DFT results

Compound; Space group; System; observed; Functional; Remark; Result
W₂SeTe₃; -; freestanding sheet, both in-plane lattice constants changed by +0.75%; -; DFT-PBEsol; -; "energy relative to the unstrained cell 1.458 meV/atom; mean in-plane stress, positive in tension 1.041 N/m"
tetragonal SrSnO₂; P4mm; -; -; DFT (LDA); doubtful; hole mass (harmonic mean over directions) 0.667 m_e
monoclinic Ba₂Al₄AsP₃; P2₁; -1.5% [100] uniaxial strain; -; r2SCAN+D3(BJ)+SOC; doubtful: the k-points may have missed a band edge, or a crossing of bands; electron effective mass 0.67 m_e
2H-germanium; -; -; Ge (Fd-3m): volume 22.63 Å³/atom (298 K, diffraction); DFT (LDA); -; volume 21.8 Å³/atom
AgAsO3; C2/c; +5.4% shear strain between [100] and [010]; -; DFT-PBE; -; lowest optical phonon at the zone centre (negative if imaginary) 32.03 cm⁻¹
BaPt5; P6/mmm; +0.75% biaxial strain in the (0001) plane; -; DFT-PBEsol; -; density of states within about 0.2 eV of the Fermi level 0.640 states/eV per atom
AlGaB2N4; Amm2; +2% uniaxial strain along [001], other dimensions held; -; DFT-PBEsol; -; calculated smallest direct gap 3.176 eV
trigonal InAl₂P₃; P3m1; -; -; GFN1-xTB (tight binding); -; "elastic constant C44 27.36 GPa; Poisson's ratio (Hill average) 0.305; Vickers hardness (empirical estimate) 4.710 GPa; longitudinal speed of sound in a polycrystal 5.950 km/s; transverse speed of sound in a polycrystal 3.154 km/s; elastic Debye temperature 368.5 K"
Zr2Te3; R-3; +1% uniaxial strain along [0001]; -; DFT-PBEsol; -; mean transverse strain -0.336 %
NbWV2O8; P2/m; -; -; DFT-PBE; -; "lattice constant a 4.748 Å; lattice constant b 2.935 Å; lattice constant c 9.494 Å; density 6.362 g/cm³; mean distance to the nearest neighbour 1.971 Å; β of the conventional cell 91.31 °"
monoclinic HfZrTi₂O₈; Pm; -1% [001] uniaxial strain; -; DFT-PBE; -; "energy relative to the unstrained cell 0.197 meV/atom; uniaxial stress, positive in tension -0.326 GPa"
hexagonal NaLiS₂; P6₃/mmc; +3% biaxial strain parallel to (0001); -; revTPSS; -; volume 20.5 Å³/atom